Computed values

| Compound | Symmetry | Case | Method | Remark | Ionization energy [eV] | experimental value |
|---|---|---|---|---|---|---|
| (110) BiCaIO2 surface | Cmcm | d_slab = 15.7 Å | LDA | - | 5.66 | - |
| (100) AgLaSe3Sr surface | P2_1/m | d_slab = 22.9 Å | PBEsol | - | 5.24 | - |
| Cs2NiH4 | I4/mmm | (100) surface, 6.1 Å film | PBEsol | - | 2.94 | - |
| SrTiN2 | P4/nmm | (100) surface, 5.8 Å film | vdW-DF3-opt2 | - | 3.57 | - |
| Se8SnTi2Zr | - | neutral Se vacancy (next to 1 Sn and 2 Ti) in a sheet, supercell of 24 atoms | r²SCAN | doubtful | 5.82 | - |
| (001) At4Ba4Pb surface | C2/m | d_slab = 10.6 Å | r²SCAN | - | 3.27 | - |
| Pt3S2Se3Te | - | 2D form | AM05 | doubtful | 5.63 | - |
| SrBiSe2F | P4/nmm | sheet, 2 layers | MS-PBEl | - | 5.07 | - |
| (11-20) BiCl6Li2Rb surface | R-3 | d_slab = 13.1 Å | LDA | doubtful: the cells may differ in a second way, such as a distortion that only some of them made, so their differences needn't come from the stated change | 7.04 | - |
| (100) AsIn3P2 surface | C2 | d_slab = 6.3 Å | PBEsol | - | 5.12 | - |
| (001) zinc oxide surface | Pnma | d_slab = 7.8 Å | r²SCAN+D3(BJ) | - | 5.43 | ZnO (P63mc): ionisation energy 8 eV (approximate) |
| (11-20) AlGaP2 surface | R-3m | d_slab = 7.7 Å | LDA | - | 5.33 | - |
| (11-20) CuSe2Y surface | P3m1 | d_slab = 6.1 Å | N12-SX | - | 5.00 | - |
| (0001) rhombohedral indium(III) oxide surface | - | d_slab = 9.7 Å | PBEsol | - | 6.58 | In2O3 (Ia-3): ionisation energy 8.15 eV |
| (101) scheelite strontium tungstate surface | - | d_slab = 4.9 Å | r²SCAN+SOC | - | 7.17 | - |
| (010) Bi2S2Se surface | Immm | d_slab = 8.3 Å | LDA | - | 5.53 | - |
| Ca2SnSe4 | Pbam | (010) surface, 11.7 Å film | r²SCAN+SOC | - | 5.33 | - |
| Na2TlAs | P21/m | (010) surface, 11.3 Å film | r²SCAN+D4 | - | 3.47 | - |
| (0001) LuO3Y surface | R-3 | d_slab = 14.9 Å | HISS | - | 4.82 | - |
| BiF3 | Pnma | (100) surface, 16.3 Å film | HSE12s | - | 8.44 | - |
| Se6Ti2Zr | - | 2D form | r²SCAN+D3(BJ) | - | 5.55 | - |
| (001) zirconium disulfide surface | Fd-3m | d_slab = 7.7 Å | MS-B86bl | - | 5.74 | ZrS2 (P-3m1): ionisation energy 6.9 eV (single crystal, (001) face, photoemission threshold) |
| AgCuAl2S4 | I-42m | (100) surface, 8.0 Å film | PBEsol | - | 5.92 | - |
| (010) AgInS3Ti surface | Cmcm | d_slab = 22.7 Å | HSE06 | - | 4.41 | - |
| SrTcO3 | C2/m | (100) surface, 12.2 Å film | LDA | - | 3.74 | - |
| CaSn2Te3 | P-3m1 | (10-10) surface, 3.9 Å film | TASK | - | 4.75 | - |
| Hf3PtS8 | - | neutral S vacancy (site 4 of 4) in a sheet, 36-atom cell | PBEsol | doubtful | 6.09 | - |
| AcLaS4 | - | (010) slab, thickness: approx. 8 Å, indexing: ordered cell, substitution: Y for outermost Ac | SOGGA | - | 4.54 | - |
| (010) Ge5S2SeTe2 surface | Cm | d_slab = 7.9 Å | r²SCAN | - | 4.91 | - |
| (100) K2MgSnTe4 surface | I-42m | d_slab = 17.1 Å | revTPSS | - | 5.57 | - |
| (010) Ag2STe2 surface | C2/m | d_slab = 4.2 Å | PBEsol | - | 5.30 | - |
| (001) rutile titanium dioxide surface | - | d_slab = 5.9 Å | r²SCAN | - | 7.11 | ionisation energy 7.57 eV (single crystal, (001) face, UPS work function plus XPS valence-band edge) |